Q: What does SevenNet-0 (machine-learned potential) give for Li14MnCuO9 (P3) (biaxially strained by +3% in the (0001) plane)?
A: The E(ε) − E(0) is 5.826 meV per atom and the average in-plane stress (σxx + σyy)/2 (tensile > 0) is 3.218 GPa.

Q: What does DFT-HSE06 give for ordered Li2Sn0.5Si0.5S3 (P1)?
A: The theoretical VBM–CBM gap is 3.6 eV.

Q: What does DFT-PBEsol give for ordered In0.5Ga0.5S0.75Te0.25 (Pm)?
A: The volume per atom is 23 Å3/atom.

Task: estimate the AM05 result for L12 Fe3Pt.
Answer: volume per atom 12 Å3/atom
In experiments on Fe3Pt (Pm-3m), the volume is 14.49 Å³/atom (diffraction).